## Cu₃Ba₂O₄Cl₂ (space group I4/mmm)
optB88-vdW results
m_spin(Cu): 0.43 μ_B
experiment: ordered moment = 0.58 μB (for Cu, 5 K, neutron powder diffraction)

## CuHgSe₂O₆ (space group P2₁/c)
HSEsol results
m_spin(Cu): 0.75 μ_B

## Al₂CuO₄ spinel
BLYP results
m_spin(Cu): 0.61 μ_B

## CaCuP2O7 (space group P21/c)
PBEsol results
m_spin(Cu): 0.63 μ_B

## Cu2O(SO4) (space group C2/m)
r²SCAN+D4 results
m_spin(Cu): 0.65 μ_B
experiment: ordered moment = 0.86 μB (monoclinic dolerophanite, for Cu, 1.5 K, neutron powder diffraction)

## CuBa₂TeO₆ (space group C2/m)
B3LYP results
remark: it relaxed far from the starting structure
m_spin(Cu): 0.69 μ_B

## tolbachite (CuCl2) (space group C2/m)
PBE results
m_spin(Cu): 0.47 μ_B
experiment: ordered moment = 0.5 μB (monoclinic layered, for Cu, 2 K, neutron powder diffraction)

## CuSr₂O₂Br₂ (space group I4/mmm)
PBEsol results
m_spin(Cu): 0.00 μ_B

## BiCu₃O₈Se₂Cl francisite
PBE0 results
m_spin(Cu): 0.76 μ_B

## CuSiO3·H2O (space group R-3)
PBEsol results
m_spin(Cu): 0.57 μ_B

## green phase CuTm₂BaO₅
r²SCAN+D3 results
remark: 4f moments left out
m_spin(Cu): 0.63 μ_B

## Tl2Ba2CaCu2O8 (space group I4/mmm)
PBEsol results
m_spin(Cu): 0.00 μ_B